Simulation summary

With derived from HSE06, and from a hydrogen-like model (on r2SCAN's band mass), and from the study of a defect (r2SCAN, against HSE06's band edges), we obtain for As on Te's site in SnGe4Te4Se (space group R3m) a formation energy of ionised As at the valence-band top of 0.56 eV.

Calculations on a neutral Se vacancy in K2PdSe2 (space group Immm) (Se-rich) with r²SCAN yield a defect formation energy of 2.69 eV.

Calculations on Cu₃SiY₂ (space group Pmm2) with r²SCAN yield a shear modulus of 36 GPa and a Young's modulus of 96 GPa.

Calculations on CuNaTe (space group P6₃/mmc) with r²SCAN yield a volume of 23.9 Å³ per atom. As measured, CuNaTe (P4/nmm) has a volume of 22.73 Å³/atom (diffraction).

Calculations on the (210) surface of Hf2AlSi2 (space group P4/mbm) with r²SCAN yield a surface energy of 1.46 J/m².

Calculations on the (010) La₂Ni₃ surface (space group Cmce) with RPBE yield an adsorption energy of O by RPBE of -2.62 eV, an adsorption energy of C by RPBE of 1.87 eV and an adsorption energy of C less that of O by RPBE of 4.486 eV.

With HSE06, we obtain for HfNa₂Se₃ (space group C2/m) a calculated band gap of 2.38 eV.

With DD-r2SCANH with spin-orbit coupling, we obtain for chalcopyrite AgInS2 (space group I-42d) a calculated band gap of 1.80 eV. In the lab, AgInS2 (I-42d) shows a band gap of 1.9 eV (chalcopyrite, direct, at unspecified low temperature, electroreflectance).

With r2SCAN, against HSE06's band edges, we obtain for a Na-on-Y substitution in LaO₄Y (space group Cm) a defect's deepest level, from the nearer band edge of 1.71 eV.

Calculations on wurtzite gallium antimonide with r2SCAN+rVV10 yield an energy of formation of -0.20 eV per atom. When GaSb (F-43m) is measured, the formation enthalpy is -41.8 kJ/mol (298 K).

Calculations on μ-Nb6Co7 (space group R-3m) with PBEsol yield a volume of 13.2 Å³ per atom.

Calculations on CCaCsFO₃ (space group P6̄2m) with r²SCAN yield a bulk modulus of 54 GPa.

Calculations on Rh2Pt5 (space group C2/m) with r²SCAN yield a largest atomic moment of 1.04 μB, a magnetisation of 0.45 T, a size of the spin polarisation at Fermi level of 4 % and a lead of parallel spins over the best other order of 27 meV per magnetic atom.

With DD-RSH-CAM with spin-orbit coupling, we obtain for ordered ZnSe₀.₂S₀.₈ (space group I4̄) a calculated excess of the least direct gap over the band gap by DD-RSH-CAM of 0.00 eV.

With r2SCAN+rVV10, we obtain for YTi2Ga4 (space group I4/mmm) a largest atomic moment of 0.74 μB, a magnetisation of 0.00 T, a size of the spin polarisation at Fermi level of 0.00 % and a lead of parallel spins over the best other order of -13 meV per magnetic atom.

Calculations on HgCd2O3 (space group C2/m) with r²SCAN yield an electronic permittivity by r2SCAN of 5.69.

Calculations on GaGe₂LaO₇ (space group P2₁/c) with r²SCAN yield a bulk modulus of 140 GPa.

With r²SCAN, we obtain for HfIr₄Sc₃ (space group P4/mmm) a bulk modulus of 181 GPa.

With a hydrogen-like model (on r2SCAN+rVV10's band mass), we obtain for Se on As's site in In8SbAs7 (space group F-43m) (remark: a hydrogen-like estimate) a defect's donor level by HSE06, below the conduction-band bottom of 0.00 eV and a defect's deepest level by HSE06, from the nearer band edge of 0.00 eV.

With r²SCAN, we obtain for Gd₁₂Nb₃O₂₈Ta (space group C2/m) a volume of 13.7 Å³ per atom.

With HSE06, we obtain for barium antimonate (space group P3̄1m) a complexity factor of the electrons in HSE06 of 1, an electron mass in HSE06, in the lightest direction of 0.39 mₑ, an electron mass in HSE06, in the heaviest direction of 0.59 mₑ, a least vertical distance from the electrons' band to the next, near its edge, in HSE06 of 2.87 eV, an assured complexity factor of the electrons in HSE06 of 1 and an assured density-of-states mass of the electrons in HSE06 of 0.44 mₑ.

With r2SCAN+D4, we obtain for SeTeTi (space group P2₁/m) a density of 5.50 g/cm³, an energy above competing phases of 11 meV/atom and a states at Fermi level of 0.25 per eV per atom. In experiments on SeTeTi (CdI2 type, P-3m1), the density is 5.79 g/cm³ (X-ray diffraction).

With r2SCAN+rVV10, we obtain for the (100) surface of Bi(N3)3 (space group P-1) a semilocal ionisation energy of 6.76 eV and a semilocal electron affinity of 4.05 eV.

Calculations on Si₁₅TiZr₄₈ (space group P1) with r²SCAN yield an energy of formation of -0.54 eV per atom.